{"compound": "MgHgO2", "space_group": "Pmmn", "method": "HSE06", "calculated band gap [eV]": 0.67}
{"compound": "NaLiCuPS4", "space_group": "I-4", "method": "HISS", "calculated band gap [eV]": 3.68}
{"compound": "Mg2SO", "space_group": "Cmmm", "system": "under +5.4% shear between [010] and [100]", "method": "LDA", "calculated band gap [eV]": 2.04}
{"compound": "Cd6S2TeSe3", "space_group": "Cm", "method": "r²SCAN", "calculated band gap [eV]": 0.68}
{"compound": "zinc-blende cadmium telluride", "system": "ε_biax = +2% in the (110) plane", "method": "LAK", "calculated band gap [eV]": 1.12, "experiment": "unstrained CdTe (zincblende, F-43m): band gap = 1.43 eV (298 K)"}
{"compound": "dichlorodifluoromethane", "space_group": "Fdd2", "system": "under 6 GPa pressure", "method": "HLE17", "calculated band gap [eV]": 5.97}
{"compound": "Zn2SiO4", "space_group": "I-42m", "system": "at 12 GPa", "method": "HSEsol", "calculated band gap [eV]": 4.81, "experiment": "Zn2SiO4 (willemite, R-3) at ambient pressure: band gap = 5.4 eV"}
{"compound": "zirconium titanate", "space_group": "I-4m2", "method": "MS-PBEl", "calculated band gap [eV]": 2.58, "experiment": "ZrTiO4 (alloy, Pbcn): band gap = 3.65 eV (diffuse reflectance at room temperature)"}
{"compound": "Cs6OTe2", "space_group": "P-3m1", "method": "DD-RSH-CAM", "calculated band gap [eV]": 3.44}
{"compound": "Ca3SSe2", "space_group": "P-3m1", "system": "at 2 GPa", "method": "LDA", "calculated band gap [eV]": 1.83}
{"compound": "W2SeS2Te", "space_group": "Cm", "method": "HSE12s", "calculated band gap [eV]": 0.76}
{"compound": "GeSi3", "space_group": "Cmcm", "method": "LDA (VWN)", "calculated band gap [eV]": 0.37}
{"compound": "Rb2ZnSnTe4", "space_group": "I-42m", "system": "at the lattice parameters of Rb2ZnGeTe4", "method": "HSE06", "calculated band gap [eV]": 1.53}
{"compound": "AlGa2NAs2", "space_group": "Imm2", "system": "+2.25% uniaxial strain along [100], other dimensions held", "method": "M08-SO", "calculated band gap [eV]": 2.56}
{"compound": "Sn2SSe3", "space_group": "P-1", "method": "HSE06", "calculated band gap [eV]": 1.14}
{"compound": "Ta3Rh5", "space_group": "Cmmm", "method": "HSE06", "calculated band gap [eV]": 0.00}